DFT results

Ca₂SrRa₃Se₃Te₃ (Cm, monoclinic) by DFT-HSE06 => calculated band gap E_g 2.5 eV
chalcopyrite zinc tin phosphide (I4̄2d, tetragonal) by B3LYP => calculated band gap E_g 2.0 eV; vs experiment: band gap 1.66 eV (chalcopyrite, at Γ)
PtV₂Si₂ (Immm, orthorhombic) by HISS => calculated band gap E_g 0.0 eV
ZrHf₃N (Pm3̄m, cubic) by DFT-HSE06 => calculated band gap E_g 0.0 eV
GaPtV₂ (P4/mmm, tetragonal) by PBEsol+DMFT => calculated band gap E_g 0.0 eV
Hg₅CdS₂Se₄ (P1, triclinic), (001) in-plane biaxial strain of -0.5% by DFT-HSE06 => calculated band gap E_g 0.3 eV
CdSiN₂ (I4̄2d, tetragonal), (001) in-plane biaxial strain of -1.5% by PBE0 => calculated band gap E_g 3.8 eV
BiInTe₂ (C2/m, monoclinic) by DFT-HSE06 => calculated band gap E_g 0.2 eV
Cd₃BeSe₄ (I4̄2m, tetragonal), using the BeZn₃Se₄ cell parameters by DFT-r2SCAN => calculated band gap E_g 2.1 eV
LaKO₂ (P6₃/mmc, hexagonal) by WC => calculated band gap E_g 3.8 eV
AlBiO₃ (P4mm, tetragonal), under 20 GPa pressure by mBEEF => calculated band gap E_g 2.3 eV
monteponite (cadmium oxide), (001) in-plane biaxial strain of +1.6% by LAK (remark: doubtful: the gap is so narrow that the bands may be crossed or inverted) => calculated band gap E_g 0.1 eV; vs experiment: CdO (Fm-3m): optical gap 2.29 eV (polycrystal, direct, Burstein-shifted, electron concentration 0.9 to 1.6e20 cm-3, photocurrent quantum yield spectra)
Fe₂CaS₄ (I4/m, tetragonal) by HSE03 => calculated band gap E_g 2.3 eV
h-BN (P63/mmc) by DD-RSH-CAM => calculated band gap E_g 6.6 eV; vs experiment: band gap 6.4 eV (hexagonal, approximate)
AlTi₄MgC₂ (P6̄m2, hexagonal) by DFT-PBEsol => calculated band gap E_g 0.0 eV
Na5Li3O4 (P-43m) by DFT-PBEsol => calculated band gap E_g 2.7 eV
Ga2NP (R3m), -1.5% biaxial strain in the (0001) plane by HISS => calculated band gap E_g 0.0 eV
ordered Rb₀.₅K₀.₅Ba₀.₅Sr₀.₅Br₃ (R3, rhombohedral), using the RbKBaSrI₆ cell parameters by DFT-HSE06 => calculated band gap E_g 5.2 eV
Sr2STe (P4/mmm) by DFT-HSE06 => calculated band gap E_g 2.7 eV
SnHf₂ (I4/mcm, tetragonal), using the Hf₂Ge cell parameters by HSE12+SOC => calculated band gap E_g 0.0 eV
GaCu₂CaSi (I4mm, tetragonal) by DFT-HSE06 => calculated band gap E_g 0.0 eV
zinc-blende magnesium selenide, (110) in-plane biaxial strain of -1.5% by DFT-HSE06 => calculated band gap E_g 3.6 eV; vs experiment: unstrained MgSe (zinc blende, F-43m): band gap 4.05 eV (300 K)
ordered CdSe₀.₂Te₀.₈ (I4̄m2, tetragonal) by DFT (LDA) => calculated band gap E_g 0.3 eV; vs experiment: CdSe0.2Te0.8 (alloy, F-43m): band gap 1.43 eV (photoluminescence)
Rb₃CsTeHI (Imm2, orthorhombic), under +4.5% shear between [100] and [010] by DD-PBE0 => calculated band gap E_g 3.9 eV